compound  symmetry  system  functional  remark  result  experiment
L12 Fe3Pt  Pm-3m, cubic  -  OFR2  -  mean atomic volume 12.7 Å³ per atom  volume 12.97 Å³/atom (diffraction)
cubic ZnS2 (zinc disulfide)  Pa-3, cubic  at the r²SCAN equilibrium geometry  G₀W₀@r²SCAN  -  computed minimum direct energy gap 3.11 eV  -
orthorhombic PbFeO(BO3)  Pnma, orthorhombic  -  revTPSS  -  lattice parameter along the a axis 6.729 Å; b 5.944 Å; unit-cell edge length c 8.679 Å  a = 6.984, b = 5.974, c = 8.345 Å (diffraction, on the paper's own axes)
tetragonal PbO (lead(II) oxide)  P4/nmm, tetragonal  -  HSE06, corrected for spin-orbit coupling  -  computed minimum direct energy gap 2.71 eV  smallest direct gap 2.84 eV (300 K, optical absorption)
orthorhombic Cr2SiO4 (chromium(II) orthosilicate)  Fddd, orthorhombic  -  r²SCAN+U  in its own antiferromagnetic order  magnetization M 0.00 μ_B/atom  -
wurtzite beryllium oxide  P63mc, hexagonal  -  r²SCAN0  -  computed minimum direct energy gap 11.09 eV  band gap 10.6 eV
hexagonal NbCo3  P63mc, hexagonal  -  vdW-DF3-opt2  -  magnetization M 0.47 μ_B/atom  NbCo3 (C15, Fd-3m): saturation moment per atom 0.128 μB
HoN  Fm-3m  -  r²SCANh  -  lattice parameter along the a axis 4.846 Å  a = 4.877 Å (NaCl type)
Mo  Im-3m  -  DFT (PBEsol)  -  elastic stiffness constant C33 500 GPa; elastic stiffness constant C44 107 GPa; elastic stiffness constant C66 107 GPa  C44 110 GPa (bcc)
tetragonal TmAu2  I4/mmm, tetragonal  -  DFT (PBEsol)  -  mean atomic volume 19.5 Å³ per atom  volume 19.69 Å³/atom (diffraction)
NaNO2  Imm2  -  LAK  -  computed band-gap energy 2.87 eV  optical gap 3.14 eV (293.15 K, optical absorption edge)
rhombohedral RbTi2(PO4)3  R-3c, rhombohedral  -  PBE+D3  -  mean atomic volume 13.3 Å³ per atom  volume 12.97 Å³/atom (295 K, diffraction)